First-principles data

At the r2SCAN level, SrPd3O4 in Pm-3n shows a shear modulus of elasticity of 71 GPa and an E of 186 GPa.

At the HSE06 level, LiSbO2 in C2/c shows a Nv*K* for holes (HSE06) of 3.9, a mh* in the lightest direction (HSE06) of 1.44 m_e, a largest eigenvalue of the HSE06 hole effective mass tensor of 3.91 m_e, a minimum same-k energy spacing between the topmost valence band and the next near the valence band maximum in HSE06 of 1.20 eV, an assured Nv*K* for holes (HSE06) of 1.9 and an assured hole DOS mass mdh calculated with the HSE06 hybrid functional of 3.33 m_e.

According to HSE06, CsMn3AuTe4 in Ima2 has a computed lowest direct bandgap of 2.49 eV and a bandgap calculated with spin–orbit coupling (SOC) of 2.30 eV.

According to r2SCAN+rVV10 with independent particles and HSE06's gap, where absorption reaches 1 per μm, InS in R-3m has a photon energy at α = 1 × 10⁴ cm⁻¹ of 1.68 eV.

According to r2SCAN+rVV10, InGaN2 in Pmc21 (temperature: 300) has a largest principal value of the r2SCAN BTE lattice thermal conductivity tensor at 300 K of 88.94 W/(m·K), an isotopically pure average lattice thermal conductivity at 300 K (r2SCAN, BTE) of 77.26 W/(m·K), a four-phonon scattering rate of heat-carrying phonons normalized to their total rate at 300 K (Boltzmann equation, r2SCAN functional) of 5.0 %, a Λ at κ_cum/κL = 0.5 (r2SCAN phonon BTE, 300 K) of 244.1 nm, a BTE-calculated LTC along the a axis at 300 K using r2SCAN of 88.94 W/(m·K) and a b-axis lattice thermal conductivity at 300 K from the Boltzmann transport equation with r2SCAN of 62.52 W/(m·K).

According to an optimally tuned hybrid (PBE-based), CuAlTe2 in I-42d has a tuned amount of Fock exchange in the short range of 25.8 % and a WF spread Ω for the orbital used to tune the hybrid of 5.17 Å².

At the r2SCAN level, CaPr2YZn2(10-1) surface in P21/m shows a vacuum work function of 2.93 eV.

According to r2SCAN, NiPdSi(11-21) surface in P-62m (no spin) has an E_surf of 1.72 J/m².

At the TASK level, Th3P4-type Zr3N4 shows a computed E_gap of 1.30 eV. Measurements on Zr3N4 (I-43d) find a band gap of 1.6 eV (cubic (c-Zr3N4)).

According to r2SCAN+rVV10, Mg3W3Si4O10S6F2 in P-1 has a total magnetic moment per atom of 0.00 μB/atom.

According to HSE06, CsGe8H in P2/m has an optical birefringence at a wavelength of 193 nm based on the HSE06 electronic structure of 0.266 and an index of refraction at λ = 193 nm (HSE06) of 1.17.

According to r2SCAN0, RbErO2 in R-3m (remark: 4f levels left out) has a computed E_gap of 6.19 eV.

At the r2SCAN level, NaGaSnN2(0001) surface in P63mc shows an E_surf of 0.95 J/m².

According to r2SCAN, BaGa(BO3)F2 in P63/m has a volume per atom of 12.4 A^3/atom. In experiments on it, the volume is 12.54 Å³/atom (diffraction).

At the r2SCAN+rVV10 level, Mo2Tc(11-21) surface in P-3m1 shows an E_surf of 3.45 J/m².

At the r2SCAN level, CdGeP2 in Pna21 shows a computed lowest direct bandgap of 1.36 eV. Measurements on CdGeP2 (I-42d) find a band gap of 1.8 eV.

According to r2SCAN, TiNiGe in Pnma has a total magnetic moment per atom of 0.00 μB/atom.

At the r2SCAN level, Cs2CuNbTe4 in C2 shows a total magnetic moment per atom of 0.00 μB/atom.

According to r2SCAN+rVV10, NaBaCdBi in F-43m has an incompressibility of 26 GPa.

According to r2SCAN+rVV10, Rb2AgVSe4 in Ibam has a total magnetic moment per atom of 0.00 μB/atom.

According to r2SCAN, the (110) surface of K2Ti2O5 in C2/m has an E_surf of 0.58 J/m².

According to r2SCAN with independent particles and HSE06's gap, Na2LaTcO6 in P21 has a polarization-dependent absorption edge shift of 0.06 eV, a high-frequency dielectric constant ε∞ in the independent-particle approximation of 5.20, a theoretical maximum solar cell efficiency for a film 500 nm thick of 8.8 % and an α(589 nm) of 0.00 per μm.

At the HSE06, on the structure from r2SCAN+rVV10 level, RuI2 in P-3m1 shows an optical dielectric constant ε∞ calculated with HSE06 of 7.27.

According to phonons at Γ and the response to a field (r2SCAN+rVV10), ordered CdAs0.5P0.5 in P21/c (temperature: 900, bands: hse06, carriers: electrons, doping: 19) has an AMSET input static dielectric constant ε0 of 25.1 and an effective polar-optical-phonon (POP) energy of 15 meV.

At the HSEsol level, YSb3S6 in Pmn21 shows a volume per atom of 23.4 A^3/atom.

At the r2SCAN+rVV10 level, KZnInSbAs(210) surface in Pnma shows an E_surf of 0.62 J/m².

At the HSE06+D3 level, CsAgCdTe2 in Pnma (temperature: 300) shows a lattice thermal conductivity (LTC) along the highest-LTC direction, HSE06-BTE, 300 K of 0.66 W/(m·K), a directionally averaged lattice thermal conductivity κL of the isotopically pure crystal at 300 K from the HSE06 phonon BTE of 0.61 W/(m·K), a Γ_4ph/Γ_total of heat-carrying modes (300 K, BTE, HSE06) of 15.4 %, a MFP below which phonons contribute 50% of κ_lat at 300 K (HSE06, BTE) of 14.8 nm, an a-axis lattice thermal conductivity at 300 K (BTE, HSE06) of 0.51 W/(m·K) and a phononic thermal conductivity κph parallel to the crystallographic b axis at 300 K from the BTE at the HSE06 level of 0.66 W/(m·K).

According to PBEsol, quasi-harmonic to first order, full-Heusler Mn2TiSi has an average linear thermal expansion coefficient at 300 K (PBEsol) of 7.7 ppm/K, a DFT-PBEsol average linear TEC in the range 300–1000 K of 8.5 ppm/K, a thermodynamic Gruneisen parameter γth from PBEsol at T = 300 K of 1.62 and a PBEsol thermal pressure coefficient at 300 K of 5.12 MPa/K.

At the r2SCAN level, Cs2AgAlSb2 in Ibam shows an ε∞ (r2SCAN) of 8.92.

At the r2SCAN+rVV10 level, K2MgSiO4 in Pca21 shows an incompressibility of 67 GPa.

At the r2SCAN+rVV10 level, In2WN4 in Fd-3m shows an incompressibility of 209 GPa.

According to r2SCAN, PbO in R3 has a volume per atom of 20.8 A^3/atom. When PbO (P4/nmm) is measured, the volume is 19.88 Å³/atom (300 K, diffraction).